| crystal | symmetry | functional | volume [Å³ per atom] | experiment |
|---|---|---|---|---|
| A15 Ta₃Au | Pm3̄n, #223 | rMS-RPBEl | 17.5 | volume 17.78 Å³/atom (diffraction) |